First-principles data

[r2SCAN+D3(BJ)] epsilon-GaSe, two-dimensional crystal, 2 layers: ionization potential = 5.73 eV [expt.: GaSe (P-6m2): ionisation energy 5.4 eV (ultraviolet photoemission in ultrahigh vacuum)]
[HSE06@PBE] ordered Ga₀.₅Al₀.₅P₀.₅Sb₀.₅ (112̄0) surface [No. 160], 8.2 Å film: ionization potential = 5.30 eV
[r2SCAN+D3(BJ)] zirconium tin selenide (ZrSn₃Se₈) [No. 164], two-dimensional crystal, 2 layers: ionization potential = 6.37 eV
[PBE+D3(BJ)] ordered AlTe₀.₅Se₀.₅ [No. 160], two-dimensional crystal, 2 layers (remark: doubtful): ionization potential = 5.08 eV